Simulation summary

Hf2N [P42/mnm, no. 136], +1% biaxial strain parallel to (001)
functional: PBEsol
volume: 15.2 A^3/atom

IrSi [P213]
functional: PBE
volume: 13.6 A^3/atom
expt.: IrSi (Pnma): volume 13.99 Å³/atom (diffraction)

ZrGeSi4N8 [Pm, no. 6], under uniaxial strain of +3% in the [001] direction
functional: GFN1-xTB (tight binding)
volume: 12.2 A^3/atom

AlYSc2N4 [C2/m, no. 12]
functional: PBE
volume: 11.7 A^3/atom